{"formula": "MgZnO2", "sg": "Pmmn", "case": "N on the O site (next to 2 Mg and 4 Zn), -2% biaxial strain in the (010) plane, 1/16 doping", "xc": "PBEsol", "computed largest spacing between adjacent energy levels near the Fermi level [eV]": 2.199, "computed energy gap between occupied and unoccupied states [eV]": 0.000, "lab value": "Mg0.5Zn0.5O (alloy): band gap = 4.5 eV (film)"}
{"formula": "wurtzite GaN", "sg": "P63mc", "case": "Si substituting for N, 1 in 18", "xc": "mBJ", "computed largest spacing between adjacent energy levels near the Fermi level [eV]": 1.089, "computed energy gap between occupied and unoccupied states [eV]": 0.000, "lab value": "undoped GaN (wurtzite, P63mc): band gap = 3.4 eV (at Γ)"}
{"formula": "CsI3", "sg": "Pnma", "case": "Ba substituting for Cs, 12.5% Ba", "xc": "r2SCAN+rVV10", "computed largest spacing between adjacent energy levels near the Fermi level [eV]": 0.973, "computed energy gap between occupied and unoccupied states [eV]": 0.000, "lab value": "undoped CsI3 (Pnma): band gap = 1.79 eV (single crystal)"}
{"formula": "Mg6CdZnO8", "sg": "P2/m", "xc": "PBEsol", "computed largest spacing between adjacent energy levels near the Fermi level [eV]": 2.693, "computed energy gap between occupied and unoccupied states [eV]": 2.693}
{"formula": "BaSrHf2O6", "sg": "Cmmm", "case": "neutral O interstitial, 30-atom cell", "xc": "HSE06@PBE", "remark": "doubtful", "computed largest spacing between adjacent energy levels near the Fermi level [eV]": 2.677}
{"formula": "Ge3Si3N8", "sg": "Pm", "case": "neutral N vacancy (site 2 of 8), 28-atom cell", "xc": "PBEsol", "remark": "doubtful: the moment doesn't fit the electron count, so bands are partly filled on this k-mesh", "computed largest spacing between adjacent energy levels near the Fermi level [eV]": 1.257, "computed energy gap between occupied and unoccupied states [eV]": 0.000}
{"formula": "InAlN2", "sg": "Cm", "xc": "revPBE+D3(BJ)", "computed largest spacing between adjacent energy levels near the Fermi level [eV]": 0.875, "computed energy gap between occupied and unoccupied states [eV]": 0.875, "lab value": "Al0.5In0.5N (alloy, wurtzite, P63mc): optical gap = 2.56 eV (film, sputtered on sapphire, degenerate n-type 10^20-10^21 cm-3, Burstein-Moss shifted)"}
{"formula": "HfSnS4", "sg": "P3m1", "xc": "LDA", "computed largest spacing between adjacent energy levels near the Fermi level [eV]": 1.006, "computed energy gap between occupied and unoccupied states [eV]": 1.006}